DFT results

* NbO$_4$Sc (No. 14): WC (remark: doubtful: it includes the strain energy of another functional's geometry) formation energy -3.14 eV/atom
* Li$_2$SnTe$_4$Zn (No. 121): HSE06 (remark: doubtful: it includes the strain energy of another functional's geometry) formation energy -0.67 eV/atom
* Fe$_3$IrSc$_2$ (No. 166): AM05 (remark: doubtful: it includes the strain energy of another functional's geometry) formation energy -0.45 eV/atom
* HfTi2ZrN4 (P3m1): PBEsol formation energy -1.79 eV/atom
* CsPbBiCl6 (P312): PBEsol+D3(BJ) (remark: doubtful: it includes the strain energy of another functional's geometry) formation energy -1.37 eV/atom
* Al$_4$Cd$_3$Mg$_4$Zn (No. 215): HSE06 formation energy 0.09 eV/atom
* Al$_2$S$_2$Te (No. 109): MS1 formation energy -0.98 eV/atom
* BeHgMgS$_3$ (No. 44): PET-OMAD-S (machine-learned potential) formation energy -0.83 eV/atom
* BiSb$_3$Se$_2$Te$_4$ (No. 160): rVV10 formation energy -0.21 eV/atom
* CuMgRuSc (No. 216): LDA formation energy -0.22 eV/atom
* Pt4Pd6LiCu (I4/mmm): HSE06 formation energy -0.14 eV/atom
* MgNOSc (No. 51): PBEsol formation energy -2.28 eV/atom
* AgPdSc$_2$ (No. 123): HSE06 formation energy -0.67 eV/atom
* MoO$_5$W (No. 107): r2SCAN formation energy -1.96 eV/atom
* As$_3$Mg$_2$PPbSi (No. 1): HSE06 formation energy -0.32 eV/atom
* AgInPdPt (No. 139): r2SCAN+SOC formation energy -0.33 eV/atom
* AlInSe$_2$ (No. 8): RPA@r2SCAN formation energy -0.79 eV/atom
* Pd3Si (Pm-3m): RPA@PBEsol (remark: doubtful: it includes the strain energy of another functional's geometry) formation energy -0.43 eV/atom; vs measured: Pd3Si (Pnma): formation enthalpy = -0.65373 eV/atom
* GaSbTe$_3$ (No. 11): r2SCAN formation energy -0.17 eV/atom
* Cd$_2$Si (No. 225): PBEsol formation energy 0.20 eV/atom
* Br$_4$Cl$_2$K$_2$Ti (No. 139): r2SCAN+rVV10 formation energy -1.96 eV/atom
* BaBi$_2$Ca$_3$Sn$_2$ (No. 69): r2SCAN formation energy -0.71 eV/atom
* Cu$_4$InZr (No. 216): SCAN (remark: doubtful: it includes the strain energy of another functional's geometry) formation energy -0.19 eV/atom
* β-NTa$_2$: vdW-DF3-opt1 formation energy -1.09 eV/atom; vs measured: formation enthalpy = -270.7 kJ/mol, or -0.9352 eV/atom (298.15 K, combustion bomb calorimetry)
* B2 WMo (Pm-3m): HSE06 (remark: doubtful: it includes the strain energy of another functional's geometry) formation energy -0.01 eV/atom
* S$_3$SbY (No. 11): LDA (remark: doubtful: it includes the strain energy of another functional's geometry) formation energy -1.28 eV/atom
* Cu3Au-type CdPt$_3$: rSCAN formation energy -0.24 eV/atom
* Cd$_2$Mg$_3$O$_5$ (No. 71): PBEsol formation energy -2.07 eV/atom
* LaScNi2Ga2 (P-3m1): PBEsol formation energy -0.62 eV/atom
* Ga$_6$InSb$_7$ (No. 160): PBEsol formation energy -0.10 eV/atom
* BaGa$_3$Mg (No. 119): PBEsol formation energy -0.42 eV/atom
* O$_4$ScTa (No. 30): HSE06 formation energy -3.33 eV/atom